Computed values

MnFeNi$_2$ (space group I$\bar{4}$m2); DFT-PBEsol (remark: not the ground state); magnetic moment per atom: 1.77 μ_B/atom
RuCoNi2Al5 (space group Pmm2), at 4 GPa; DFT-PBEsol (remark: doubtful); magnetic moment per atom: 0.17 μ_B/atom
CdI2-type iron(II) bromide, uniaxial [11$\bar{2}$0] strain of -2%; DFT (LDA); magnetic moment per atom: 1.33 μ_B/atom; vs measured: unstrained FeBr2 (P-3m1): saturation moment per atom = 1.416 μB (in a saturating field, 4.2 K, magnetization above the metamagnetic transition at 3.15 T)
Co$_4$NiAl$_5$ (space group P4/m), under biaxial strain of -2.4% in the (001) plane; DFT-PBE; magnetic moment per atom: 0.10 μ_B/atom
Co$_3$Cu$_3$Sn$_2$ (space group R3m); RPBE; magnetic moment per atom: 0.46 μ_B/atom
CuCrHfSe$_4$ (space group P2/m), +2% uniaxial deformation along [001], cell otherwise fixed; DFT-PBEsol; magnetic moment per atom: 0.42 μ_B/atom
VPt$_2$Se$_6$ (space group C2/m), under biaxial strain of -4.5% in the (001) plane; PBE+D3(BJ); magnetic moment per atom: 0.14 μ_B/atom
Cr$_4$GaB$_2$C (space group P6$_3$/mmc); DFT-PBE; magnetic moment per atom: 0.00 μ_B/atom
fcc nickel; PW91; magnetic moment per atom: 0.65 μ_B/atom; vs measured: saturation moment per atom = 0.604 μB (fcc, 0 K)
MnCoNi$_6$ (space group P4/mmm), under biaxial strain of +1.6% in the (001) plane; DFT (LDA); magnetic moment per atom: 1.07 μ_B/atom
NbMn$_2$Al (space group Fm$\bar{3}$m), under biaxial strain of +0.5% in the (001) plane; DFT-PBE; magnetic moment per atom: 0.50 μ_B/atom
CoNiAl (space group F$\bar{4}$3m); DFT-PBEsol; magnetic moment per atom: 0.53 μ_B/atom
TiAlCo$_6$ (space group P4/mmm); DFT-PBE; magnetic moment per atom: 0.79 μ_B/atom
CrGeO3 (space group R-3); DFT (LDA); magnetic moment per atom: 0.00 μ_B/atom
RuCoSn$_2$ (space group P2$_1$), (010)-plane biaxial strain: +1%, cell clamped out of plane; DFT-PBE; magnetic moment per atom: 0.26 μ_B/atom
Ag$_6$MnO$_4$ (space group P4$_2$/nmc); PBE+U; magnetic moment per atom: 0.00 μ_B/atom
VSSe, atomically thin sheet; revPBE; magnetic moment per atom: 0.30 μ_B/atom
Mg$_7$MnAs$_4$ (space group P$\bar{4}$2m), P = 3 GPa; DFT-PBE (remark: doubtful); magnetic moment per atom: 0.16 μ_B/atom
hcp cobalt (space group P6$_3$/mmc), under biaxial strain of -2% in the (0001) plane; DFT-PBEsol; magnetic moment per atom: 1.54 μ_B/atom; vs measured: unstrained Co (P63/mmc): saturation moment per atom = 1.7 μB (bulk)
Fe$_4$SiO$_8$ (space group P$\bar{1}$); DFT (r2SCAN); magnetic moment per atom: 0.00 μ_B/atom
MnP$_2$FeO$_6$ (space group R3); DFT-PBE; magnetic moment per atom: 0.10 μ_B/atom
MnFeTe$_2$, atomically thin sheet, +1% in-plane uniaxial strain perpendicular to the shortest lattice vector; PW91; magnetic moment per atom: 0.95 μ_B/atom
LaNi$_4$Cu (space group P$\bar{6}$m2); DFT (LDA); magnetic moment per atom: 0.00 μ_B/atom
Mn$_3$SnC (space group Pm$\bar{3}$m), under biaxial strain of +1% in the (001) plane; LAK; magnetic moment per atom: 1.78 μ_B/atom; vs measured: unstrained Mn3SnC (cubic antiperovskite, Pm-3m): saturation moment per atom = 0.234 μB (powder, 5 K, SQUID magnetization)